When NiAu2Sn2 (P-6m2) is calculated with PBEsol, the softest optical mode frequency at q = 0 (negative if unstable) is 32.36 cm-1.
We ran TM on AgGa4AlS8 (P-42m) (remark: doubtful: the cell isn't fully relaxed) and found that its theoretical lowest direct bandgap is 1.732 eV.
When MnFe2Ge3 (Cmmm) is calculated with PBEsol, the D(E) averaged from about 0.2 eV below to about 0.2 eV above E_F is 0.634 states/eV per atom, the degree of spin polarisation around E_F is -50.15 % and the largest local spin magnetic moment μ_spin is 1.847 μB.
When SrLaPd6Au4 (Immm) is calculated with r2SCAN, the density is 11.69 g/cc, the avg. NN distance r_NN is 2.811 Å, the lattice constant a is 5.511 Å, the b lattice parameter is 8.929 Å, the cell parameter along the c axis is 9.544 Å and the mean interatomic distance between strontium and its 18 nearest neighbouring atoms is 3.426 Å.
We ran r2SCAN on ordered Mg0.2Cd0.8S0.6Te0.4 (R3m) (remark: without LO-TO splitting) and found that its highest phonon wavenumber at q = 0 (without LO–TO splitting) is 298 cm-1.
When Cs2PuCl6 (dicesium hexachloroplutonate) (P-3m1) ((11-20) biaxial strain, ε = +2.4%) is calculated with PBEsol (remark: without LO-TO splitting), the highest phonon wavenumber at q = 0 (without LO–TO splitting) is 287 cm-1.
We ran r2SCAN+D3(BJ)-ATM on ZnV2O6 (zinc metavanadate) (Amm2) and found that its V/N is 14.7 Å³/atom. In the lab, ZnV2O6 (C2) shows a volume of 11.07 Å³/atom (diffraction).
We ran HISS on ordered Cd0.5Hg0.5Te (Pmn2_1) (external pressure of 1 GPa) and found that its V/N is 33.9 Å³/atom.